DFT results

* demicheleite-(Br) (bismuth sulfobromide): HSE06+D3 atomic volume 25.8 A^3/atom [expt.: volume = 26.00 Å³/atom (diffraction)]
* zinc telluride (ZnTe): r²SCANh length of lattice vector a 6.116 angstrom [expt.: a = 6.102 Å (zincblende)]